First-principles data

With RS-DDH, we obtain for MgZn3O4 (space group Cmmm) (-1.2% uniaxial strain along [100]) a calculated bandgap energy of 3.54 eV. In the lab, MgZn3O4 (alloy, P63mc) shows a band gap of 3.83 eV (film, optical absorption).
With PET-MAD-S 1.6 (machine-learned potential), we obtain for ordered Hf<sub>0.5</sub>Ti<sub>0.5</sub>Al (space group P4/mmm) an average volume per atom of 17.3 Å3/atom.
With DD-RSH-CAM, we obtain for sodium telluride (space group P4/nmm) a calculated minimum direct band gap of 2.865 eV.
Calculations on CsO<sub>8</sub>P<sub>2</sub>Rb<sub>2</sub>Sc (space group P-3m1) with DFT (r2SCAN) yield an average volume per atom of 15.5 Å3/atom.
With DFT (PBEsol), we obtain for LiSbTe2 (space group P4mm) an average volume per atom of 28.0 Å3/atom.
With DFT (PBEsol), we obtain for CdIn<sub>2</sub>O<sub>6</sub>Si (space group R3) (under biaxial strain of +2.25% in the (0001) plane, other dimensions fixed) a static ε<sub>r</sub> of 17.5.
With DFT (PBEsol), we obtain for YGaN2 (space group P2/m) an orientationally averaged effective hole mass (harmonic average) of 0.354 m_0, a VRH shear modulus G of 76.96 GPa, an aggregate Young's modulus Y (VRH) of 201.1 GPa, a Poisson's ratio (Voigt–Reuss–Hill average) of 0.307 and a polycrystalline longitudinal sound velocity of 6.545 km s⁻¹.
With DFT (r2SCAN), we obtain for TaAs2 (space group P6422) an average volume per atom of 16.7 Å3/atom.